Calculated properties

| compound | space group | method | remark | result | observed |
|---|---|---|---|---|---|
| rhombohedral ordered Ga0.5In0.5LuO3 | R3, No. 146 | MACE-MPA-0+D3(BJ) (machine-learned potential) | - | shear modulus (Hill average) 67.76 GPa; Young's modulus (Hill average) 178.7 GPa; elastic constant C11 285.0 GPa; elastic constant C12 150.4 GPa; elastic constant C13 108.3 GPa; elastic constant C33 205.8 GPa | - |
| 3C-SiC | F-43m | LDA | - | shear modulus (Hill average) 192.0 GPa; Young's modulus (Hill average) 449.5 GPa; elastic constant C11 399.7 GPa; elastic constant C12 141.3 GPa; elastic constant C44 250.4 GPa; Poisson's ratio (Hill average) 0.171 | shear modulus 192 GPa (zinc blende (3C, beta), quoted earlier experiment), Young's modulus 480 GPa (β (3C), single crystal, whiskers, along whisker axis), C11 390 GPa (cubic), C12 142 GPa (cubic), C44 256 GPa (β, single crystal, 298 K), Poisson's ratio 0.21 (β, ceramic) |
| La2AlGaO6 | R-3 | PBE | - | shear modulus (Hill average) 78.38 GPa; Young's modulus (Hill average) 203.9 GPa; highest zone-centre vibration of the computed cell 695.5 cm⁻¹; energy of mixing from LaGaO3 and LaAlO3 in the R-3c structure 4.178 meV/atom | - |
| CdZnSe2 | Pmc21 | PET-OMat-S (machine-learned potential) | - | shear modulus (Hill average) 19.54 GPa; Young's modulus (Hill average) 51.82 GPa; Poisson's ratio (Hill average) 0.326; longitudinal speed of sound in a polycrystal 3.800 km/s; transverse speed of sound in a polycrystal 1.932 km/s; elastic Debye temperature 215.9 K | - |
| LaSi2NbO8 | I-4m2 | PBE | - | shear modulus (Hill average) 61.75 GPa; Young's modulus (Hill average) 165.1 GPa; elastic constant C11 298.5 GPa; elastic constant C12 46.58 GPa; elastic constant C13 114.8 GPa | - |
| trigonal Hf6O | P-31c, No. 163 | SevenNet-0 (machine-learned potential) | - | shear modulus (Hill average) 20.55 GPa; Young's modulus (Hill average) 57.15 GPa; elastic constant C11 107.8 GPa; elastic constant C12 82.00 GPa; elastic constant C13 65.28 GPa; elastic constant C33 142.6 GPa | - |
| Ga3Al3As2PSb3 | P31m | PET-MAD-S 1.6+D3(BJ) (machine-learned potential) | - | shear modulus (Hill average) 34.79 GPa; Young's modulus (Hill average) 88.28 GPa; highest zone-centre vibration of the computed cell 373.4 cm⁻¹; energy of mixing from GaAlAsSb and GaAlPSb in the P3m1 structure -1.642 meV/atom; Poisson's ratio (Hill average) 0.269; Vickers hardness (empirical estimate) 5.254 GPa | - |
| trigonal TiSi3C4 | P3m1, No. 156 | PET-OMAD-S (machine-learned potential) | - | shear modulus (Hill average) 105.6 GPa; Young's modulus (Hill average) 268.2 GPa; elastic constant C11 392.0 GPa; elastic constant C12 108.4 GPa; elastic constant C13 81.19 GPa; elastic constant C33 426.9 GPa | - |
| orthorhombic yttrium sesquioxide (Y2O3) | Pbcn, No. 60 | PBEsol | - | shear modulus (Hill average) 69.60 GPa; Young's modulus (Hill average) 181.9 GPa | Y2O3 (Ia-3): shear modulus 67 GPa, Young's modulus 180 GPa (ceramic, 298 K, extrapolated to zero porosity) |
| rhombohedral ScIn3O6 | R3, No. 146 | PBE | - | shear modulus (Hill average) 63.06 GPa; Young's modulus (Hill average) 166.7 GPa; highest zone-centre vibration of the computed cell 583.0 cm⁻¹; energy of mixing from In2O3 and Sc2O3 in the R-3c structure 13.52 meV/atom; Poisson's ratio (Hill average) 0.322; longitudinal speed of sound in a polycrystal 6.203 km/s | - |
| orthorhombic CrFeAs2 | Pmc21, No. 26 | SevenNet-l3i5 (machine-learned potential) | doubtful: it relaxed to a cell whose proportions differ from the given one's by over 8% | shear modulus (Hill average) 46.69 GPa; Young's modulus (Hill average) 126.3 GPa; Poisson's ratio (Hill average) 0.352; longitudinal speed of sound in a polycrystal 5.208 km/s; transverse speed of sound in a polycrystal 2.486 km/s; elastic Debye temperature 344.1 K | - |
| monoclinic ordered CoAgSi1.5Ge0.5 | Pm, No. 6 | PET-OMat-S (machine-learned potential) | - | shear modulus (Hill average) 39.83 GPa; Young's modulus (Hill average) 106.7 GPa; highest zone-centre vibration of the computed cell 361.3 cm⁻¹ | - |
| orthorhombic Ag4Cu3Al | Pmm2, No. 25 | PET-OMAD-S (machine-learned potential) | - | shear modulus (Hill average) 33.02 GPa; Young's modulus (Hill average) 91.03 GPa; Poisson's ratio (Hill average) 0.379 | - |
| L12 Ag3Au | Pm-3m, No. 221 | EAM (force field) | - | shear modulus (Hill average) 34.32 GPa; Young's modulus (Hill average) 93.48 GPa; energy of mixing from Ag and Au in the Fm-3m structure 10.36 meV/atom | - |
| zinc-blende ZnO | - | PET-OMat-S (machine-learned potential) | - | shear modulus (Hill average) 41.20 GPa; Young's modulus (Hill average) 111.6 GPa; elastic constant C11 156.9 GPa; elastic constant C12 113.7 GPa; elastic constant C44 63.38 GPa | ZnO (P63mc): Young's modulus 122 GPa (single crystal); ZnO (wurtzite, P63mc): shear modulus 46 GPa (single crystal, average computed from measured stiffnesses) |
| tetragonal SnPbSi2Ge4 | I-4, No. 82 | PET-OMAD-S (machine-learned potential) | - | shear modulus (Hill average) 28.46 GPa; Young's modulus (Hill average) 73.50 GPa; highest zone-centre vibration of the computed cell 374.3 cm⁻¹; energy of mixing from SnSiGe2 and PbSiGe2 in the I-42d structure 1.107 meV/atom; Poisson's ratio (Hill average) 0.291; longitudinal speed of sound in a polycrystal 4.171 km/s | - |
| monoclinic silver indium disulfide (AgInS2) | C2/m, No. 12 | PBEsol | doubtful | shear modulus (Hill average) 17.98 GPa; Young's modulus (Hill average) 50.32 GPa; Poisson's ratio (Hill average) 0.400; longitudinal speed of sound in a polycrystal 4.159 km/s; transverse speed of sound in a polycrystal 1.701 km/s; elastic Debye temperature 214.2 K | AgInS2 (chalcopyrite, I-42d): Debye temperature 201 K |
| cubic Na3SI | Pm-3m, No. 221 | PET-OMAD-S (machine-learned potential) | - | shear modulus (Hill average) 11.77 GPa; Young's modulus (Hill average) 29.62 GPa; elastic constant C11 47.86 GPa; elastic constant C12 6.68 GPa; elastic constant C44 7.95 GPa | - |
| trigonal BaTaSbO6 | P312, No. 149 | SevenNet-0 (machine-learned potential) | - | shear modulus (Hill average) 35.03 GPa; Young's modulus (Hill average) 91.82 GPa; elastic constant C11 179.2 GPa; elastic constant C12 88.12 GPa; elastic constant C13 45.76 GPa; elastic constant C33 84.41 GPa | - |
| rhombohedral BiRuO3 | R3c, No. 161 | SevenNet-l3i5 (machine-learned potential) | - | shear modulus (Hill average) 39.64 GPa; Young's modulus (Hill average) 108.6 GPa; elastic constant C11 235.4 GPa; elastic constant C12 165.5 GPa; elastic constant C13 113.0 GPa; elastic constant C33 124.9 GPa | - |
| tetragonal CrFe4B2Si | I4/mcm, No. 140 | PET-OMat-S (machine-learned potential) | - | shear modulus (Hill average) 116.6 GPa; Young's modulus (Hill average) 292.6 GPa; elastic constant C11 367.2 GPa; elastic constant C12 125.1 GPa; elastic constant C13 130.8 GPa; elastic constant C33 292.6 GPa | - |
| HfTiZrNbO8 | P2 | SevenNet-l3i5 (machine-learned potential) | - | shear modulus (Hill average) 32.39 GPa; Young's modulus (Hill average) 91.25 GPa; highest zone-centre vibration of the computed cell 682.7 cm⁻¹; energy of mixing from Hf2ZrNbO8 and Ti2ZrNbO8 in the C222 structure 2.037 meV/atom; Poisson's ratio (Hill average) 0.409; longitudinal speed of sound in a polycrystal 6.194 km/s | - |
| tetragonal ordered Hf0.5Zr0.5V2H4 | I-4, No. 82 | PET-OMat-S (machine-learned potential) | - | shear modulus (Hill average) 61.57 GPa; Young's modulus (Hill average) 163.7 GPa; highest zone-centre vibration of the computed cell 1428 cm⁻¹; energy of mixing from HfV2H4 and ZrV2H4 in the I41/a structure -0.286 meV/atom; Poisson's ratio (Hill average) 0.329; longitudinal speed of sound in a polycrystal 5.925 km/s | - |
| monoclinic Pb3GeSi8 | Cm, No. 8 | MACE-MPA-0 (machine-learned potential) | - | shear modulus (Hill average) 23.87 GPa; Young's modulus (Hill average) 63.35 GPa; highest zone-centre vibration of the computed cell 401.8 cm⁻¹ | - |